SnGe5 [P3m1, #156] by r2SCAN => lattice constant a 4.125 Å, lattice constant c 10.12 Å, density 5.366 g/cm³, mean distance to the nearest neighbour 2.486 Å
ordered Mg0.4Zn0.6O [I-4m2, #119], at 6 GPa by r2SCAN => lattice constant a 3.193 Å, lattice constant c 22.34 Å, density 4.735 g/cm³, mean distance to the nearest neighbour 1.945 Å, shortest distance from Zn to its first shell of neighbours 1.953 Å, longest distance from Zn to its first shell of neighbours 1.956 Å
Hf2ZrS3Se3 [P3m1, #156], at 2 GPa by r2SCAN+D3(BJ) => lattice constant a 3.669 Å, lattice constant c 17.49 Å, density 6.364 g/cm³, mean distance to the nearest neighbour 2.591 Å
LaYZnAl [Imm2, #44] by r2SCAN => lattice constant a 5.233 Å, lattice constant b 5.234 Å, lattice constant c 7.400 Å, density 5.247 g/cm³, mean distance to the nearest neighbour 3.204 Å, mean distance from Al to its 8 nearest neighbours 3.205 Å
Ga4NP2Sb [P3m1, #156] by r2SCAN => lattice constant a 3.805 Å, lattice constant c 12.67 Å, density 4.982 g/cm³, mean distance to the nearest neighbour 2.246 Å
ordered ZnS0.5Se0.5 [P3m1, #156], at 4 GPa by r2SCAN => lattice constant a 3.834 Å, lattice constant c 6.311 Å, density 4.997 g/cm³, mean distance to the nearest neighbour 2.325 Å, shortest distance from S to its first shell of neighbours 2.295 Å, longest distance from S to its first shell of neighbours 2.326 Å
CsPbCO3F [P-6m2] by HSE06 => lattice constant a 5.442 Å, lattice constant c 5.003 Å, density 5.423 g/cm³, mean distance to the nearest neighbour 1.893 Å, shortest distance from C to its first shell of neighbours 1.282 Å, longest distance from C to its first shell of neighbours 1.282 Å; vs experimental value: a = 5.389, c = 5.107 Å (293 K, diffraction)
Y2Fe2CSi2 [C2/m, #12], at 1.5 GPa by r2SCAN => lattice constant a 10.49 Å, lattice constant b 3.902 Å, lattice constant c 6.709 Å, density 5.609 g/cm³, mean distance to the nearest neighbour 2.135 Å
Ca5B3O9F [Cm, #8], at 2 GPa by r2SCAN => lattice constant a 8.078 Å, lattice constant b 15.93 Å, lattice constant c 3.507 Å, density 2.965 g/cm³, mean distance to the nearest neighbour 1.681 Å, shortest distance from F to its first shell of neighbours 2.345 Å; vs experimental value: Ca5B3O9F (Cm): a = 8.129, b = 16.051, c = 3.539 Å (diffraction structure determination, on the paper's own axes)
Y6C2NO3 [C2/m, #12], at 2 GPa by r2SCAN => lattice constant a 6.012 Å, lattice constant b 10.42 Å, lattice constant c 5.985 Å, density 5.825 g/cm³, mean distance to the nearest neighbour 2.436 Å, shortest distance from O to its first shell of neighbours 2.474 Å
CoAgTe4 [P2/m, #10] by r2SCAN => lattice constant a 5.289 Å, lattice constant b 3.973 Å, lattice constant c 7.409 Å, density 7.227 g/cm³, mean distance to the nearest neighbour 2.601 Å, mean distance from Co to its 6 nearest neighbours 2.585 Å
Ta3Sn [Cmmm, #65] by PBEsol (remark: doubtful: the cell may not be fully relaxed) => lattice constant a 6.260 Å, lattice constant b 6.288 Å
CuHf2As3 [P-4m2, #115] by r2SCAN => lattice constant a 3.674 Å, lattice constant c 8.003 Å, density 9.921 g/cm³, mean distance to the nearest neighbour 2.676 Å
YNi2Si2 [I4/mmm], -2% biaxial strain in the (110) plane by r2SCAN => lattice constant a 3.950 Å, lattice constant c 9.301 Å, density 6.010 g/cm³, mean distance to the nearest neighbour 2.417 Å, shortest distance from Ni to its first shell of neighbours 2.274 Å, longest distance from Ni to its first shell of neighbours 2.274 Å; vs experimental value: unstrained YNi2Si2 (I4/mmm): a = 3.963, c = 9.544 Å (powder X-ray diffraction)
ScRuGa [Imma, #74] by r2SCAN => lattice constant a 5.208 Å, lattice constant b 5.486 Å, lattice constant c 6.868 Å, density 7.303 g/cm³, mean distance to the nearest neighbour 2.646 Å
YScCu2 [P4/mmm, #123] by r2SCAN => lattice constant a 3.351 Å, lattice constant c 6.699 Å, density 5.759 g/cm³, mean distance to the nearest neighbour 2.842 Å
ordered WSe0.5STe0.5 [Cm, #8], -0.5% uniaxial strain along [001] by r2SCAN+rVV10 => lattice constant a 27.20 Å, lattice constant b 3.290 Å, lattice constant c 5.636 Å, density 8.555 g/cm³, mean distance to the nearest neighbour 2.475 Å, shortest distance from W to its first shell of neighbours 2.384 Å
Ca2Ag2Al [Immm] by PBEsol => lattice constant a 4.432 Å, lattice constant b 5.776 Å, lattice constant c 9.103 Å, density 4.602 g/cm³, mean distance to the nearest neighbour 2.853 Å
AsP3 [R3, #146] by r2SCAN => lattice constant a 7.930 Å, lattice constant c 4.568 Å, density 3.361 g/cm³, mean distance to the nearest neighbour 2.264 Å, mean distance from As to its 3 nearest neighbours 2.374 Å
ZrNiB4 [Cmmm] by PBEsol => lattice constant a 7.108 Å, lattice constant b 9.090 Å, lattice constant c 3.240 Å, density 6.128 g/cm³, mean distance to the nearest neighbour 1.914 Å
I2Br [C2, #5] by rVV10 => lattice constant a 6.898 Å, lattice constant b 5.376 Å, lattice constant c 13.04 Å, density 4.685 g/cm³, mean distance to the nearest neighbour 2.817 Å, mean distance from Br to its 2 nearest neighbours 2.795 Å
YWN3 [R3c, #161], at 2.5 GPa by r2SCAN => lattice constant a 5.529 Å, lattice constant c 13.66 Å, density 8.672 g/cm³, mean distance to the nearest neighbour 1.969 Å, shortest distance from N to its first shell of neighbours 1.875 Å, longest distance from N to its first shell of neighbours 1.875 Å
Mg4Se3Te [Cm], -0.5% uniaxial strain along [010] by r2SCAN => lattice constant a 15.83 Å, lattice constant b 4.292 Å, lattice constant c 7.472 Å, density 3.423 g/cm³, mean distance to the nearest neighbour 2.602 Å, shortest distance from Mg to its first shell of neighbours 2.568 Å
In2Al3As3P2 [R3m] by r2SCAN => lattice constant a 4.081 Å, lattice constant c 49.90 Å, density 4.135 g/cm³, mean distance to the nearest neighbour 2.437 Å, shortest distance from As to its first shell of neighbours 2.461 Å, longest distance from As to its first shell of neighbours 2.639 Å
Fr3At2IBr3Cl3 [Cm, #8] by r2SCAN => lattice constant a 17.67 Å, lattice constant b 6.606 Å, lattice constant c 8.765 Å, density 5.303 g/cm³, mean distance to the nearest neighbour 2.932 Å, β of the conventional cell 107.0 °
ordered TiTaSi0.25Ge0.75 [Amm2, #38] by PBEsol => lattice constant a 5.314 Å, lattice constant b 5.314 Å, lattice constant c 14.08 Å, density 9.701 g/cm³, mean distance to the nearest neighbour 2.607 Å, shortest distance from Ge to its first shell of neighbours 2.583 Å
Mg3AlGaSe6 [R3m, #160], -1.5% uniaxial strain along [1-100] by r2SCAN+D3(BJ) => lattice constant a 3.939 Å, lattice constant c 58.17 Å, density 4.058 g/cm³, mean distance to the nearest neighbour 2.498 Å, shortest distance from Al to its first shell of neighbours 2.584 Å, longest distance from Al to its first shell of neighbours 2.680 Å
Ge4Si3C [Pm, #6], -3.6% biaxial strain in the (100) plane by r2SCAN => lattice constant a 6.552 Å, lattice constant b 3.597 Å, lattice constant c 6.290 Å, density 4.558 g/cm³, mean distance to the nearest neighbour 2.163 Å, shortest distance from Si to its first shell of neighbours 1.991 Å
Al2PSb [Pmc21], at 2 GPa by r2SCAN => lattice constant a 4.062 Å, lattice constant b 7.052 Å, lattice constant c 6.697 Å, density 3.579 g/cm³, mean distance to the nearest neighbour 2.431 Å, shortest distance from Al to its first shell of neighbours 2.360 Å
Cs2HgSe [Fm-3m] by HSE06 => lattice constant a 8.713 Å, density 5.476 g/cm³, mean distance to the nearest neighbour 3.773 Å
K2SCl6 [Fm-3m, #225] by HSE06 => lattice constant a 9.857 Å, density 2.240 g/cm³, mean distance to the nearest neighbour 2.563 Å
chalcopyrite CuAlSe2 by r2SCAN => lattice constant a 5.595 Å, lattice constant c 11.05 Å, density 4.773 g/cm³, mean distance to the nearest neighbour 2.408 Å; vs experimental value: a = 5.617, c = 10.92 Å (chalcopyrite, 298 K), density 4.7 g/cm³ (chalcopyrite)